{"compound": "Lu2MgS4", "space_group": "Fd-3m", "method": "a hybrid's calculation of manganese's light (HSE06 ΔSCF on r²SCAN+U's structure, scaled to measurement)", "Mn²⁺ photoluminescence (PL) energy [eV]": 2.31}
{"compound": "GeHfSe4", "space_group": "No. 14", "method": "r²SCAN+rVV10", "bulk modulus K [GPa]": 30}